DFT results

Ba<sub>2</sub>ZrSnO<sub>6</sub> [P4/mmm, no. 123], +2.4% isotropic strain within the (110) plane; GW (G0W0@PBE); theoretical E<sub>g</sub>^dir 4.897 eV; vs measured: unstrained BaZr0.5Sn0.5O3 (alloy, Pm-3m): band gap 4.2 eV (UV-vis diffuse reflectance at room temperature)
ScGaN<sub>2</sub> [P3m1, no. 156]; HSE; theoretical E<sub>g</sub>^dir 3.303 eV
CuGaSSe [I2<sub>1</sub>2<sub>1</sub>2<sub>1</sub>, no. 24]; HSE; theoretical E<sub>g</sub>^dir 1.486 eV; vs measured: CuGaSSe (I-42d): optical gap 1.92 eV (absorption)
GaAlTe2, sheet, +1.6% biaxial strain in its plane; r²SCAN; theoretical E<sub>g</sub>^dir 2.453 eV
SrPbTi<sub>2</sub>O<sub>6</sub> [P4/mmm, no. 123], +2% isotropic strain within the (001) plane; HSE03; theoretical E<sub>g</sub>^dir 3.119 eV
Y<sub>3</sub>Sn<sub>6</sub>N<sub>11</sub> [P4bm, no. 100], at the lattice parameters of Y<sub>3</sub>Ge<sub>6</sub>N<sub>11</sub>; HSE06@PBE; theoretical E<sub>g</sub>^dir 1.929 eV
Zr<sub>2</sub>Br<sub>5</sub>Cl<sub>3</sub> [P1, no. 1], -2.4% isotropic strain within the (010) plane; PBE0@PBE; theoretical E<sub>g</sub>^dir 4.912 eV
Ba<sub>2</sub>ZrPbO<sub>6</sub> [Fm-3m, no. 225]; optB88-vdW; theoretical E<sub>g</sub>^dir 1.751 eV